First-principles data

## iron aluminum gallium silicide (Fe6AlGaSi4) (I4/mmm)
r²SCAN results
ΔHf: -0.21 eV/atom

## Mg3Hf2TiZr3Pd3 (Cmm2)
LDA results
calculated bandgap: 0.00 eV

## strontium ruthenium lead oxide (SrRuPb2O6) (R-3)
r²SCAN results
ΔHf: -1.55 eV/atom

## MgScIrPt (F-43m)
revTPSS results
average band velocity magnitude at EF: 4.503 10⁵ m/s

## RbIrTe2 (P63/mmc), on the lattice of CsIrTe2
r²SCAN results
remark: without LO-TO splitting
top zone-centre optical mode: 169 1/cm

## magnesium lead tin sulfide (Mg2Pb2SnS5) (R3m)
r²SCAN results
hole conductivity effective mass (directional harmonic mean): 0.314 m₀

## GaAl2BP4 (R3m)
PET-OMat-S (machine-learned potential) results
ΔHf: -0.33 eV/atom

## intermetallic PtNiCuAl3 (Amm2)
MACE-MPA-0 (machine-learned potential) results
frequency of the lowest Γ-point optical mode (negative values denote imaginary frequencies): 92.32 1/cm

## Al5P3Sb2 (R3m), -3% biaxial strain parallel to (10-10)
PET-OMat-S (machine-learned potential) results
volume per atom: 23.4 Å³ per atom

## tantalum tungsten molybdenum phosphide (TaWMo2P4) (Pmm2)
PBEsol results
bulk resistivity at room temperature: 18.9 micro-ohm cm

## FeSi2 (Fm-3m)
HSE06 results
frequency of the lowest Γ-point optical mode (negative values denote imaginary frequencies): 275.7 1/cm

## intermetallic YIn2Al (P4/mmm)
HSE06 results
volume per atom: 22.8 Å³ per atom

## titanium zirconium molybdenum nitride (TiZr2MoN4) (P3m1)
HSE06 results
remark: doubtful
volume per atom: 11.0 Å³ per atom

## intermetallic Zr2AgCu (P4mm)
EAM (force field) results
volume per atom: 18.6 Å³ per atom

## calcium indium chloride (CaIn2Cl4) (C2/m)
rVV10 results
volume per atom: 29.2 Å³ per atom

## intermetallic ZrTiMoPd (F-43m)
LDA results
DOS near EF (about ±0.2 eV): 0.504 states/eV per atom
average band velocity magnitude at EF: 3.846 10⁵ m/s

## strontium calcium oxide (Sr2CaO3) (P-3m1)
PBEsol results
ΔHf: -2.89 eV/atom

## nickel cobalt oxide (NiCoO2) (R-3m), +3.6% biaxial strain parallel to (0001)
r²SCAN results
volume per atom: 9.9 Å³ per atom

## cadmium oxide (CdO) (R3m)
HSE06 results
remark: doubtful: it includes the strain energy of another functional's geometry
ΔHf: -1.03 eV/atom
experiment: CdO (NaCl structure, Fm-3m): formation enthalpy = -1.32 eV/atom

## strontium tin sulfide (SrSnS2) (P2_1/m)
PBEsol results
remark: without LO-TO splitting
top zone-centre optical mode: 239 1/cm

## Ba6S5Te (C2/m)
rev-vdW-DF2 results
volume per atom: 35.0 Å³ per atom

## Ag4S3O3 (P1), -2% biaxial strain parallel to (100)
GW (G0W0 from HSE06) results
remark: doubtful
calculated bandgap: 1.07 eV

## NaF2H (P6_3/mmc)
r²SCAN results
ΔHf: -2.39 eV/atom
experiment: NaF2H (R-3m): formation enthalpy = -920.5 kJ/mol (298.15 K, evaluated thermochemical table)

## RbMgCsF4 (I4mm)
r²SCAN results
low-frequency dielectric constant: 6.1